Computed values

Task: estimate the r2SCAN result for tantalum molybdenum chromium nitride (TaMo2CrN2) (space group P4mm).
Answer: volume 11.9 Å³/atom

Q: What does PET-OMAD-S (machine-learned potential) give for strontium zinc lead telluride (Sr2ZnPbTe4) (space group P2/m)?
A: The volume is 32.2 Å³/atom.

Q: What does r2SCAN give for Ga4NP3 (space group Amm2)?
A: The volume is 17.9 Å³/atom.

Task: estimate the r2SCAN+D3(BJ) result for rhombohedral Sb (space group R-3m).
Answer: volume 31.1 Å³/atom
In experiments on Sb (R-3m), the volume is 30.21 Å³/atom (299 K, diffraction).

Q: What does HSE06 give for BeOsSn (space group I4mm)?
A: The volume is 14.3 Å³/atom.

Q: What does PBEsol give for HfAuGa intermetallic (space group P-6m2) (remark: doubtful: the cell's symmetry or starting geometry may have kept it from a lower structure)?
A: The volume is 17.5 Å³/atom.

Task: estimate the r2SCAN result for Sb2Al3P5 (space group I-4m2) (at 3 GPa).
Answer: volume 22.5 Å³/atom

Q: What does r2SCAN give for Hf2Mo intermetallic (space group P-3m1)?
A: The volume is 19.5 Å³/atom.

Task: estimate the SCAN+rVV10 result for cadmium nickel tin selenide (CdNiSnSe4) (space group I-4) (remark: not the ground state).
Answer: volume 25.9 Å³/atom

Task: estimate the LDA result for IrCu intermetallic (space group R-3m).
Answer: volume 12.6 Å³/atom

Task: estimate the r2SCAN+SOC result for TiAuAl2 intermetallic (space group P4/mmm).
Answer: volume 15.7 Å³/atom

Q: What does PET-MAD-S 1.6+D3(BJ) (machine-learned potential) give for As4S5 (space group P21/m) (at 1 GPa)?
A: The volume is 23.7 Å³/atom.
Experimentally, As4S5 (P21/m) at ambient pressure has a volume of 25.17 Å³/atom (diffraction).